Simulation summary

| Formula | Symmetry | System | Theory | Remark | Result | observed |
|---|---|---|---|---|---|---|
| cubic Mn3Ga | Fm-3m, no. 225 | - | PBEsol | not the ground state | average DOS within approximately ±0.2 eV of the Fermi level 1.345 states/eV per atom; mean magnitude of the group velocity on the Fermi surface 1.520 10⁵ m/s; near-E_F spin polarization 28.74 %; maximum spin magnetic moment on a single atom 1.172 μ_B | Mn3Ga (I4/mmm): ordered moment 2 μB (powder, for Mn, neutron diffraction) |
| monoclinic ordered Hf0.5Zr0.5SnSe4 | C2, no. 5 | biaxially strained by -2% in the (010) plane | PBEsol | doubtful | reciprocal of the direction-averaged inverse hole effective mass 0.635 m_0 | - |